First-principles data

Within TM, P replacing O (6-fold site) in BaLa2PdO5 (barium lanthanum palladium oxide) (P4/mbm) (1 of 20 replaced) is found to have a calculated max. energy gap near E_F of 1.422 eV and a calculated energy separation between the highest filled and lowest empty states of 0.184 eV.
A neutral vacancy on the Sc sublattice (site 2 of 4) in Y2Sc4InN7 (yttrium scandium indium nitride) (Imm2) (28-atom simulation cell) was studied in DFT-HSE06 (remark: doubtful: the moment doesn't fit the electron count, so bands are partly filled on this k-mesh), where its calculated max. energy gap near E_F equals 0.759 eV, its calculated energy separation between the highest filled and lowest empty states equals 0.000 eV, its total magnetization of the cell equals 1.25 μ_B and its max. atomic spin moment m_s equals 0.370 μ_B.
Within TASK, a neutral vacancy on the Se sublattice (next to 2 Cd and 2 Mg) in Cd2MgSeTe2 (Cm) (36-atom simulation cell) is found to have a calculated max. energy gap near E_F of 2.390 eV and a calculated energy separation between the highest filled and lowest empty states of 2.390 eV.
A neutral vacancy on the Se sublattice in ZnHg2SeTe2 (P3m1) (24-atom simulation cell) was studied in HISS, where its calculated max. energy gap near E_F equals 0.940 eV and its calculated energy separation between the highest filled and lowest empty states equals 0.940 eV.
Within DFT-r2SCAN, Ge replacing Al in La2FeAlO6 (lanthanum iron aluminum oxide) (C2/m) (1 of 4 replaced) (remark: not the ground state) is found to have a calculated max. energy gap near E_F of 1.315 eV and a calculated energy separation between the highest filled and lowest empty states of 0.000 eV.
Within DFT-r2SCAN, As substituting for P in IrPTe (Pca21) (1 in 8) is found to have a calculated max. energy gap near E_F of 0.927 eV and a calculated energy separation between the highest filled and lowest empty states of 0.927 eV.
In the lab, undoped AgI (phase not stated) shows a band gap of 2.8 eV (direct). Within HSE06+D3(BJ), a neutral I vacancy (site 2 of 2) in AgI (P63mc) (32-atom cell) (remark: doubtful) is found to have a calculated max. energy gap near E_F of 0.853 eV, a total magnetization of the cell of 0.500 μ_B and a max. atomic spin moment m_s of 0.061 μ_B.
Cd replacing In (site 1 of 3) in In3Ga5As8 (indium gallium arsenide) (Pm) (1 of 6 replaced) was studied in DFT-HSE06, where its calculated max. energy gap near E_F equals 0.470 eV and its calculated energy separation between the highest filled and lowest empty states equals 0.000 eV.
In the lab, undoped P (bulk phosphorene (black phosphorus)) shows a band gap of 0.3 eV (298 K, bulk). Within rVV10, a neutral Cu interstitial in P (Amm2) (24-atom cell) is found to have a calculated max. energy gap near E_F of 0.602 eV and a calculated energy separation between the highest filled and lowest empty states of 0.000 eV.
Within DFT-PBEsol, Zn replacing Mg in MgGa2HfO6 (magnesium gallium hafnium oxide) (R3) (1 of 4 replaced) is found to have a calculated max. energy gap near E_F of 3.308 eV and a calculated energy separation between the highest filled and lowest empty states of 3.308 eV.
Experimentally, undoped HgO (montroydite, Pnma) has a band gap of 1.9 eV. Fe replacing Hg in hexagonal HgO (1 of 12 replaced) was studied in DFT-HSE06 (remark: doubtful: the moment doesn't fit the electron count, so bands are partly filled on this k-mesh), where its calculated max. energy gap near E_F equals 1.365 eV, its calculated energy separation between the highest filled and lowest empty states equals 0.000 eV, its total magnetization of the cell equals 4.5 μ_B and its max. atomic spin moment m_s equals 3.933 μ_B.
Within evGW0@PBEsol, InAl3N4 (indium aluminum nitride) (R3m) is found to have a calculated max. energy gap near E_F of 2.545 eV and a calculated energy separation between the highest filled and lowest empty states of 2.545 eV.
Within DFT-HSE06, Y replacing Sr in Ag2SrBaTe2F2 (P4mm) (1 of 4 replaced) is found to have a calculated max. energy gap near E_F of 1.701 eV and a calculated energy separation between the highest filled and lowest empty states of 0.000 eV.
Experimentally, Mo2S3Se (alloy, P63/mmc) has an optical gap of 1.79 eV (1 layer, photoluminescence). Within HSEsol, Mo2S3Se (R3m) is found to have a calculated max. energy gap near E_F of 0.602 eV and a calculated energy separation between the highest filled and lowest empty states of 0.602 eV.
Within HSE06@PBE, BeBr2 (beryllium bromide) (Ibam) is found to have a calculated max. energy gap near E_F of 6.517 eV and a calculated energy separation between the highest filled and lowest empty states of 6.517 eV.
Pd replacing Pt in PtN2O2 (R-3m) (1 of 7 replaced) was studied in CAM-B3LYP, where its calculated max. energy gap near E_F equals 5.850 eV and its calculated energy separation between the highest filled and lowest empty states equals 5.850 eV.
Experimentally, undoped SrHfO3 (cubic perovskite, Pm-3m) has a band gap of 6.1 eV. Within DFT-HSE06, Cd replacing Sr (8-fold site) in SrHfO3 (strontium hafnium oxide) (Cmcm) (1 of 8 replaced) is found to have a calculated max. energy gap near E_F of 4.887 eV and a calculated energy separation between the highest filled and lowest empty states of 4.887 eV.
As measured, undoped SiO2 (P42/mnm) has an optical gap of 8.75 eV (single crystal, 290 K, optical absorption threshold). Within DFT-HSE06, Se substituting for Si in stishovite (SiO2) (P42/mnm) (6.25% Se) is found to have a calculated max. energy gap near E_F of 5.087 eV and a calculated energy separation between the highest filled and lowest empty states of 5.087 eV.
Ca6SnO8 (calcium tin oxide) (Fm-3m) was studied in evGW0@PBEsol, where its calculated max. energy gap near E_F equals 5.189 eV and its calculated energy separation between the highest filled and lowest empty states equals 5.189 eV.
Within optB86b-vdW, SnGe2SiO8 (P2/m) is found to have a calculated max. energy gap near E_F of 1.992 eV and a calculated energy separation between the highest filled and lowest empty states of 1.992 eV.
A neutral vacancy on the S sublattice (6-fold site) in Pb4S3Te (Cm) (32-atom simulation cell) was studied in CAM-B3LYP+SOC (remark: doubtful: the k-points may have missed a band edge, or a crossing of bands), where its calculated max. energy gap near E_F equals 1.633 eV and its calculated energy separation between the highest filled and lowest empty states equals 1.633 eV.
orthorhombic ZrPbO3 was studied in mBEEF, where its calculated max. energy gap near E_F equals 3.360 eV and its calculated energy separation between the highest filled and lowest empty states equals 3.360 eV.
In experiments on undoped SiP2 (Pnma), the optical gap is 2.06 eV (5.5 K, A-exciton photoluminescence). Within r²SCAN+D3(BJ), Ge replacing P (site 1 of 4) in orthorhombic SiP2 (Pnma) (1 of 32 replaced) is found to have a calculated max. energy gap near E_F of 0.574 eV and a calculated energy separation between the highest filled and lowest empty states of 0.539 eV.
In experiments on WO3 (P21/c), the band gap is 2.8 eV (n-type). Au substituting for W in WO3 (P-421m) (1 in 8) was studied in DD-r²SCANH (remark: doubtful), where its calculated max. energy gap near E_F equals 1.407 eV, its total magnetization of the cell equals 0.500 μ_B and its max. atomic spin moment m_s equals 0.104 μ_B.
ThLiNSe (R-3m) was studied in MN15, where its calculated max. energy gap near E_F equals 4.120 eV and its calculated energy separation between the highest filled and lowest empty states equals 4.120 eV.
Within DD-PBE0, a neutral vacancy on the S sublattice in FeNaS2O8 (C2/m) (36-atom simulation cell) (remark: not the ground state) is found to have a calculated max. energy gap near E_F of 3.483 eV, a calculated energy separation between the highest filled and lowest empty states of 3.483 eV, a total magnetization of the cell of 15 μ_B and a max. atomic spin moment m_s of 4.196 μ_B.
Neutral interstitial H in TaS2H (R3m) (28-atom simulation cell) was studied in DFT-r2SCAN, where its calculated max. energy gap near E_F equals 1.723 eV and its calculated energy separation between the highest filled and lowest empty states equals 0.000 eV.
Hg replacing Au in K3NaAu2Sb2 (potassium sodium gold antimonide) (Pm) (1 of 8 replaced) was studied in DFT-HSE06, where its calculated max. energy gap near E_F equals 0.739 eV and its calculated energy separation between the highest filled and lowest empty states equals 0.000 eV.
Bi substituting for Si in La3CuSiS7 (P63) (1 in 4) was studied in DFT-PBEsol, where its calculated max. energy gap near E_F equals 1.080 eV and its calculated energy separation between the highest filled and lowest empty states equals 0.043 eV.
Experimentally, undoped MoNiO4 (P2/c) has a band gap of 1.7 eV (polycrystal, 295 K, optical reflectance edge). Within B3LYP, Pd replacing Ni in wolframite-type MoNiO4 (1 of 4 replaced) (remark: doubtful: a missing or small moment may come from starting with too little spin, or none) is found to have a calculated max. energy gap near E_F of 1.266 eV, a calculated energy separation between the highest filled and lowest empty states of 0.000 eV and a total magnetization of the cell of 5.999 μ_B.
Mg replacing Li in LiLuNiGe (lithium lutetium nickel germanide) (F-43m) (1 of 8 replaced) was studied in DFT (LDA) (remark: doubtful), where its calculated max. energy gap near E_F equals 0.296 eV.
Na substituting for Rb in RbKPdBr4 (Pmmm) (1 in 8) was studied in AM05, where its calculated max. energy gap near E_F equals 1.183 eV and its calculated energy separation between the highest filled and lowest empty states equals 1.183 eV.